WMoO6 (P4/n), -1.2% biaxial strain in the (001) plane | PBEsol | energy relative to the unstrained cell: 2.053 meV/atom | mean in-plane stress, positive in tension: -1.929 GPa
ZrNbP (Pnma), (001) in-plane biaxial strain of -2.4% | PET-MAD-S 1.6 (machine-learned potential) | volume: 16.6 Å³/atom; vs experiment: unstrained ZrNbP (Pnma): volume = 17.08 Å³/atom (diffraction)
InBAl2As4 (Pm), under uniaxial strain of -2.4% in the [100] direction | rev-vdW-DF2 (remark: doubtful) | mean electron mass: 0.25 m_e
Li4NiPdAs4 (C2/m), (001) in-plane biaxial strain of -0.5% | PBE | calculated band gap: 0.00 eV
InGaAl2O6 (R3), +1.6% biaxial strain in the (0001) plane, other dimensions held | LDA | mean electron mass: 0.26 m_e
CaSnHf2O6 (Amm2) | PBE | mean electron mass: 0.76 m_e
scheelite SrWO4 | PBEsol | hole mass (harmonic mean over directions): 2.440 m_e
ZnSiN2 (R3m), (0001) in-plane biaxial strain of +1.6% | PBE+D3(BJ) | lattice constant a: 3.108 Å | lattice constant c: 15.44 Å | density: 4.684 g/cm³ | mean distance to the nearest neighbour: 1.790 Å | shortest distance from N to its first shell of neighbours: 1.656 Å | longest distance from N to its first shell of neighbours: 2.106 Å
SeMoO6 (Cmmm) | r2SCAN (remark: doubtful) | hole mass (harmonic mean over directions): 1.944 m_e
B2NP (P3m1) | PET-OMat-S (machine-learned potential) (remark: without LO-TO splitting) | top optical phonon: 959 cm-1
ordered InSbSe0.5Te2.5, 2D slab, at the lattice parameters of Bi2Sb2SeTe5 | PBEsol (remark: doubtful) | work function: 5.14 eV
CsSnClIBr (P4/mmm), uniaxial strain ∥ [100]: +2.4%, transverse dimensions constant | PET-OMAD-S (machine-learned potential) | energy relative to the unstrained cell: 3.022 meV/atom | uniaxial stress, positive in tension: 0.990 GPa